Simulation summary

crystal	symmetry	case	theory	remark	result	experiment
ordered PbHf0.5Ti0.5O3	P4mm	-	r2SCAN	-	hole conductivity effective mass (directional harmonic mean) 0.544 m_e	-
HfSiO4	P-4m2	-	HSE06	-	calculated lowest direct band-gap energy E_dir 4.004 eV	-
Tl2Y2S3O	Pm	+2% biaxial strain in the (001) plane, other dimensions held	PBE	-	hole conductivity effective mass (directional harmonic mean) 0.471 m_e; total energy per atom referenced to zero strain 7.037 meV/atom; mean biaxial stress (tension positive) 2.165 GPa	-
RuNiSi4	R-3m	-	PBEsol	-	formation energy from the elements -0.41 eV per atom	-
ordered Cd0.5Zn0.5O	R3m	at 4 GPa	PET-OMat-S (machine-learned potential)	-	minimum optical phonon frequency ω_min at the Γ point (imaginary modes negative) 58.72 cm^-1	-
MoReS4	-	2D slab, +0.5% uniaxial strain in its plane, at right angles to a shortest lattice vector	PET-OMAD-S (machine-learned potential)	-	total energy per atom referenced to zero strain 0.226 meV/atom; 2D uniaxial stress σ (positive in tension) 0.512 N/m	-
LaFeO3	Pm-3m	at 3 GPa	PBEsol	-	density of states within about 0.2 eV of the Fermi energy 0.482 states/eV per atom; spin polarisation near the Fermi level -65.47 %; largest local magnetic moment (spin contribution) 2.352 μ_B; enthalpy difference with respect to the R-3c structure 9.98 meV/atom	LaFeO3 (orthorhombic perovskite, Pnma) at ambient pressure: ordered moment = 4.6 μB (for Fe)
ordered W0.5Mo0.5O3	Imma	+3% biaxial strain in the (001) plane	r2SCAN	doubtful	total energy per atom referenced to zero strain 33.33 meV/atom	-